Benchmark for TlBiTe2 (R-3m)

Melting point: experiment: 535 °C, or 808 K | calculated: r²SCAN 901.4 K
Lattice constant c: experiment: 23.12 Å (X-ray diffraction); 23.116 Å (CsCl2I type) | calculated: vdW-DF2 24.8 Å; SCAN 23.5 Å; MS2 23.18 Å; PBEsol 23.09 Å; revPBE+D3 23.28 Å; rev-vdW-DF2 23.54 Å; LDA 22.65 Å; PBE0 23.94 Å; r2SCAN+D4 24.18 Å; HSE06 23.76 Å; r2SCAN+D3 23.55 Å; PBE 23.94 Å; HSE06+D3 23.05 Å; vdW-DF-cx 23.25 Å
Lattice constant a: experiment: 4.509 Å (F5_1) | calculated: revPBE 4.626 Å; PBEsol 4.501 Å; HSE06 4.537 Å; BEEF-vdW 4.629 Å; LAK 4.679 Å; r2SCAN-L 4.556 Å; PBE 4.584 Å; optB88-vdW 4.576 Å; r2SCAN+D3 4.523 Å; BLYP 4.714 Å; OFR2 4.503 Å; PBE0 4.538 Å; LDA 4.464 Å; revPBE+D3 4.483 Å